DFT-PBEsol predicts that In₂CdO₄ (indium cadmium oxide) in I4/mmm (at 4 GPa) has a mean atomic volume of 13 Å3/atom. In experiments on In2CdO4 (Fd-3m) at ambient pressure, the volume is 13.75 Å³/atom (diffraction).
DFT (r2SCAN) gives La₂TiMnO₆ (lanthanum titanium manganese oxide) in P4/mmm a magnetization M of 0.4 μ_B/atom.
MEAM (force field) gives 2H-AlN a mean atomic volume of 10 Å3/atom. When it is measured, the volume is 10.43 Å³/atom (diffraction).
r2SCAN+rVV10 predicts that WReS3Se in P3m1 has a formation energy of -0.6 eV/atom.
DFT-PBEsol predicts that wurtzite SiGe in P6₃mc (+1% biaxial strain in the (0001) plane) (remark: doubtful: the gap is so narrow that the bands may be inverted) has a me* of 0.12 mₑ.
DFT-PBEsol gives ScInN₂ (scandium indium nitride) in R3̄m a mean atomic volume of 12 Å3/atom.
DFT-PBEsol predicts that a sheet of InS (+3.2% uniaxial strain in its plane, at right angles to a shortest lattice vector) has a calculated bandgap energy of 1.7 eV.
PET-OMat-S (machine-learned potential) predicts that SnCSi₁₄ in P4̄2m has a compression modulus of 89 GPa.
DFT-PBE gives Mg₃ZnO₄ (magnesium zinc oxide) in Pmm2 (-1.5% biaxial strain in the (010) plane) a calculated bandgap energy of 2.1 eV.
PW91 gives PdNi₃GeSi₃ in Pm a DOS near EF (about ±0.2 eV) of 0.317 states/eV per atom.
DFT-PBEsol predicts that ZrSiC2 in P-4m2 has a crystal density of 4.535 g cm⁻³, a mean nearest-neighbour distance of 1.995 Å, a unit cell dimension a of 3.293 Å, a unit-cell edge length c of 4.841 Å and a mean bond length between the Zr site and its 4 nearest neighbours of 2.157 Å.
DFT-PBE predicts that Al₂CS in R3̄m (-0.5% uniaxial strain along [1-100]) has a mean atomic volume of 12 Å3/atom.
DFT-PBEsol predicts that CuPt-ordered InGaP₂ in R3m (at 1.5 GPa) has a unit cell dimension a of 3.971 Å, a unit-cell edge length c of 19.56 Å, a crystal density of 4.596 g cm⁻³, a mean nearest-neighbour distance of 2.387 Å, a distance from phosphorus to the closest atom in its first coordination shell of 2.333 Å and a longest center-to-vertex distance in the P coordination polyhedron of 2.525 Å.
DFT (r2SCAN) gives cubic perovskite CaTiO₃ a unit cell dimension a of 3.858 Å, a crystal density of 3.930 g cm⁻³, a mean nearest-neighbour distance of 2.089 Å, a distance from titanium to the closest atom in its first coordination shell of 1.929 Å and a longest center-to-vertex distance in the Ti coordination polyhedron of 1.929 Å. In experiments on it, a = 3.81 Å (perovskite (E2_1), indexed as cubic perovskite type). In experiments on CaTiO3 (Pnma), the density is 4.02 g/cm³ (ceramic, fired body).
MACE-MPA-0 (machine-learned potential) predicts that intermetallic Ni₄Cu₃Al₇ in P3m1 (remark: without LO-TO splitting) has a maximum zone-center phonon frequency (no LO-TO splitting) of 334 cm^-1.
DFT-PBE predicts that Zr₃NiSi₃ (zirconium nickel silicide) in C2/m has a formation energy of -0.9 eV/atom.
DFT (r2SCAN) predicts that Cu2HfVO4 in P4/mmm has a calculated bandgap energy of 0.0 eV.
DFT-PBEsol gives ZnBi₂SnO₆ (zinc bismuth tin oxide) in R3 a mean atomic volume of 13 Å3/atom.
DFT-PBEsol predicts that intermetallic Ir₃Co₇ in P3m1 (-0.5% biaxial strain in the (0001) plane) has a DOS near EF (about ±0.2 eV) of 1.027 states/eV per atom, a near-EF spin polarization of -19.07 %, a maximum local spin moment of 1.636 Bohr magnetons, an E_strain of 1.202 meV per atom and an average in-plane stress (tensile positive) of -3.141 GPa.
DFT-PBEsol predicts that In₃Al₂P₃As₂ in Cm (-1.5% biaxial strain in the (001) plane) has a unit cell dimension a of 13.38 Å, a lattice parameter b of 4.026 Å, a unit-cell edge length c of 10.07 Å, a crystal density of 4.468 g cm⁻³, a mean nearest-neighbour distance of 2.431 Å and a distance from aluminum to the closest atom in its first coordination shell of 2.347 Å.
HSE03 gives Ruddlesden–Popper Li₂SrTa₂O₇ in I4/mmm (+2.4% biaxial strain in the (001) plane) a calculated bandgap energy of 3.3 eV. Experimentally, unstrained Li2SrTa2O7 (I4/mmm) has a band gap of 3.9 eV (powder, diffuse reflectance).
DFT-PBEsol predicts that anti-CdCl2-type Cs₂O (+2% biaxial strain in the (0001) plane) (remark: without LO-TO splitting) has a maximum zone-center phonon frequency (no LO-TO splitting) of 273 cm^-1.
r2SCAN+D3(BJ) predicts that WMoSe2Te2 in P-6m2 (+1.5% biaxial strain in the (0001) plane, other dimensions held) (remark: doubtful: the gap is so narrow that the bands may be inverted) has a direction-averaged hole mass mh (harmonic mean) of 0.591 mₑ.
MACE-MPA-0 (machine-learned potential) predicts that Fe₃PtB₄ (iron platinum boride) in Imm2 (remark: doubtful: it relaxed to a cell whose proportions differ from the given one's by over 8%; without LO-TO splitting) has a maximum zone-center phonon frequency (no LO-TO splitting) of 676 cm^-1.